First-principles data

Q: What does GGA-PBEsol give for the tantalum antimonide Ta$_8$Sb (I4/mmm, No. 139) (remark: without LO-TO splitting)?
A: The highest zone-center phonon is 173 cm⁻¹.

Task: estimate the r²SCAN result for MnRh2WO8 (Cmmm).
Answer: density of states within about 0.4 eV of the Fermi level 0.364 states/eV per atom, spin polarisation near the Fermi level 40.32 % and largest spin moment on one atom 3.153 μB

Task: estimate the GGA-PBEsol result for the Sc-Mn-Cu compound ScMn$_3$Cu$_{12}$ (P4/mmm, No. 123) (remark: not the ground state).
Answer: magnetic moment 0.8 μB per atom

Q: What does MACE-MPA-0 (machine-learned potential) give for Hf3TaMn4 (P4/mmm)?
A: The lowest optical phonon at the zone centre (negative if imaginary) is 59.54 cm⁻¹.

When InSb (F-43m) at ambient pressure is measured, the shear modulus is 22.1 GPa (isotropic average of measured elastic constants) and the Poisson's ratio is 0.298 (isotropic average of measured elastic constants). When InSb (zincblende, F-43m) at ambient pressure is measured, the Young's modulus is 61.9 GPa (isotropic polycrystal average).
Task: estimate the MACE-MPA-0 (machine-learned potential) result for rock-salt indium(III) antimonide (pressure: 1 GPa).
Answer: shear modulus (Hill average) 19.61 GPa, Young's modulus (Hill average) 52.24 GPa, elastic constant C11 116.8 GPa, elastic constant C12 19.22 GPa, elastic constant C44 9.50 GPa and Poisson's ratio (Hill average) 0.332

Task: estimate the r²SCAN+D3(BJ) result for C9H8INO2S (P-1) (at 3 GPa).
Answer: longest distance from H to its first shell of neighbours 1.091 Å and change in volume -14.52 %

Task: estimate the PBEsol+U result for Mg2VO3 (Immm).
Answer: largest spin moment on one atom 2.461 μB

Task: estimate the LDA result for AgIn$_3$As$_2$S$_2$ (P$\bar{4}$m2, No. 115).
Answer: formation energy -0.3 eV per atom

Task: estimate the r²SCAN result for Sr$_4$N$_2$HBr (R$\bar{3}$m, No. 166).
Answer: calculated smallest direct gap 2.258 eV

Q: What does PET-OMat-S+D3(BJ) (machine-learned potential) give for C18H4I4N4S4 (P-1)?
A: The formation energy is 0.1 eV per atom.

Task: estimate the r²SCAN result for C$_{13}$H$_{11}$Br$_2$N$_2$Sb (Cm, No. 8) (pressure: 4 GPa).
Answer: calculated band gap 2.0 eV

Q: What does PBEsol+U+SOC give for the yttrium uranium oxide YUO$_4$ (P4/mmm, No. 123) (remark: doubtful)?
A: The density of states within about 0.2 eV of the Fermi level is 0.186 states/eV per atom.